r2SCAN gives rhombohedral BaTiO3 (R3m) (remark: doubtful) a directionally averaged hole effective mass (harmonic mean) of 1.210 m_e.

PBEsol predicts that ZrPtGe (F-43m, No. 216) has a directionally averaged hole effective mass (harmonic mean) of 0.394 m_e, a polycrystalline shear modulus in the Voigt-Reuss-Hill approximation of 65.10 GPa, an E_VRH of 171.9 GPa, a C11 of 224.9 GPa and a C12 of 127.3 GPa.

LAK gives AlBPSb (P3m1) a directionally averaged hole effective mass (harmonic mean) of 0.267 m_e.

PBEsol gives calcium carbide (I4/mmm, No. 139) (remark: doubtful) a directionally averaged hole effective mass (harmonic mean) of 2.216 m_e.

PBEsol predicts that fluorite CdF2 (Fm-3m) (at 12 GPa) has a directionally averaged hole effective mass (harmonic mean) of 2.825 m_e.

LDA gives GaAlP2 (P-4m2, No. 115) ((110)-plane biaxial strain: +3.6%, cell clamped out of plane) a directionally averaged hole effective mass (harmonic mean) of 0.239 m_e, an elastic strain energy of 29.71 meV atom⁻¹ and a mean in-plane stress σ∥ (positive = tensile) of 6.256 GPa.

r2SCAN+rVV10 gives InGaP2 (P3m1) a directionally averaged hole effective mass (harmonic mean) of 0.248 m_e.

LDA gives BeZnS2 (P-4m2) (-3.6% uniaxial strain along [100]) a directionally averaged hole effective mass (harmonic mean) of 0.425 m_e, an elastic strain energy of 9.248 meV atom⁻¹ and a uniaxial stress (tension positive) of -5.086 GPa.

PBEsol predicts that CaMg2Sb2 (P-3m1, No. 164) (at 1 GPa) has a directionally averaged hole effective mass (harmonic mean) of 0.207 m_e.

Experiment gives unstrained InP (F-43m) a hole mass of 0.64 m_e (density-of-states). mBJ predicts that zinc-blende indium phosphide (uniaxial strain ∥ [111]: +1.2%) has a directionally averaged hole effective mass (harmonic mean) of 0.246 m_e.

PBE predicts that GaBNP (P3m1, No. 156) (-1.5% biaxial strain parallel to (0001)) has a directionally averaged hole effective mass (harmonic mean) of 0.400 m_e.

mBJ gives lithium oxide (Fm-3m, No. 225) ((001)-plane biaxial strain: +2%, cell clamped out of plane) a directionally averaged hole effective mass (harmonic mean) of 1.691 m_e.

PBEsol predicts that rosiaite (lead metaantimonate) (-1% biaxial strain parallel to (0001)) has a directionally averaged hole effective mass (harmonic mean) of 0.657 m_e, an elastic strain energy of 2.648 meV atom⁻¹ and a mean in-plane stress σ∥ (positive = tensile) of -2.743 GPa.

LDA gives rock-salt NaBr (Fm-3m) (-1% biaxial strain in the (110) plane) a directionally averaged hole effective mass (harmonic mean) of 1.001 m_e, an elastic strain energy of 0.788 meV atom⁻¹ and a mean in-plane stress σ∥ (positive = tensile) of -0.521 GPa.

PBEsol predicts that Zn2SeTe (P-4m2, No. 115) (uniaxial strain ∥ [001]: +3%) has a directionally averaged hole effective mass (harmonic mean) of 0.177 m_e, an elastic strain energy of 3.102 meV atom⁻¹ and a uniaxial stress (tension positive) of 1.452 GPa.

r2SCAN gives CdMg2N2 (P-3m1) (remark: doubtful) a directionally averaged hole effective mass (harmonic mean) of 1.303 m_e.

r2SCAN gives O3-NaScO2 (+2% biaxial strain parallel to (0001)) (remark: doubtful) a directionally averaged hole effective mass (harmonic mean) of 2.289 m_e.

In the lab, unstrained BAs (cubic, F-43m) shows a Young's modulus of 388 GPa (single crystal). In the lab, unstrained BAs (zincblende, F-43m) shows a shear modulus of 128 GPa (single crystal, averaged). PBEsol predicts that zinc-blende boron arsenide (+2% biaxial strain parallel to (001)) has a directionally averaged hole effective mass (harmonic mean) of 0.217 m_e, a polycrystalline shear modulus in the Voigt-Reuss-Hill approximation of 122.0 GPa, an E_VRH of 275.9 GPa, an elastic strain energy of 10.04 meV atom⁻¹ and a mean in-plane stress σ∥ (positive = tensile) of 5.780 GPa.

PBEsol gives Mg4TeSe3 (Cm, No. 8) (remark: doubtful) a directionally averaged hole effective mass (harmonic mean) of 0.559 m_e.

PBEsol predicts that spinel cadmium thioaluminate (Fd-3m, No. 227) has a directionally averaged hole effective mass (harmonic mean) of 0.654 m_e.

WC predicts that cristobalite-like boron phosphate (remark: doubtful) has a directionally averaged hole effective mass (harmonic mean) of 3.732 m_e.

LDA predicts that LiScS2 (R-3m) (at 2 GPa) has a directionally averaged hole effective mass (harmonic mean) of 0.477 m_e.

PBE predicts that Al2GaN3 (Immm, No. 71) has a directionally averaged hole effective mass (harmonic mean) of 0.710 m_e.

GLLB-SC predicts that KNa2CuO2 (I4mm) (at 12 GPa) (remark: doubtful) has a directionally averaged hole effective mass (harmonic mean) of 2.487 m_e.

PBE predicts that sodium hydride (Fm-3m, No. 225) has a directionally averaged hole effective mass (harmonic mean) of 1.482 m_e, a polycrystalline shear modulus in the Voigt-Reuss-Hill approximation of 19.27 GPa, an E_VRH of 45.28 GPa, a C11 of 43.76 GPa and a C12 of 12.93 GPa.

PBE+D3(BJ) gives B3PN2 (Imm2, No. 44) (remark: doubtful) a directionally averaged hole effective mass (harmonic mean) of 0.345 m_e.

r2SCAN predicts that antifluorite sodium telluride has a directionally averaged hole effective mass (harmonic mean) of 0.735 m_e.

PBEsol gives NaNCO (R3m) (at 7.5 GPa) a directionally averaged hole effective mass (harmonic mean) of 1.898 m_e, a C11 of 67.45 GPa, a C12 of 46.60 GPa, a C13 of 59.65 GPa and a C33 of 182.1 GPa.

PBEsol gives GaAlSb2 (P-4m2, No. 115) (-1.2% biaxial strain parallel to (001)) a directionally averaged hole effective mass (harmonic mean) of 0.098 m_e, a polycrystalline shear modulus in the Voigt-Reuss-Hill approximation of 30.49 GPa, an E_VRH of 77.51 GPa, a C11 of 104.4 GPa and a C12 of 23.27 GPa.

PBE gives GaAl2SbAs2 (I-4m2, No. 119) a directionally averaged hole effective mass (harmonic mean) of 0.131 m_e.

Experiment gives unstrained SnO2 (P42/mnm) a shear modulus of 101 GPa (single crystal, Voigt-Reuss-Hill average of ultrasonic elastic constants) and a Young's modulus of 262 GPa (single crystal, Voigt-Reuss-Hill average of ultrasonic elastic constants). Experiment gives unstrained SnO2 (cassiterite (rutile structure), P42/mnm) a C11 of 261.7 GPa (298 K) and a C12 of 177.2 GPa (298 K). PBEsol predicts that rutile tin dioxide (P42/mnm, No. 136) (+2.25% biaxial strain parallel to (001)) has a directionally averaged hole effective mass (harmonic mean) of 1.446 m_e, a polycrystalline shear modulus in the Voigt-Reuss-Hill approximation of 84.74 GPa, an E_VRH of 216.1 GPa, a C11 of 194.7 GPa and a C12 of 119.7 GPa.

PBEsol gives Al4As3P (P-43m, No. 215) a directionally averaged hole effective mass (harmonic mean) of 0.257 m_e, a polycrystalline shear modulus in the Voigt-Reuss-Hill approximation of 40.92 GPa, an E_VRH of 104.0 GPa, a highest Gamma-point phonon wavenumber of the calculated cell of 395.0 cm^-1, a ΔE_mix vs. F-43m AlP and F-43m AlAs of 5.043 meV atom⁻¹ and a Poisson's ratio (Voigt–Reuss–Hill average) of 0.271.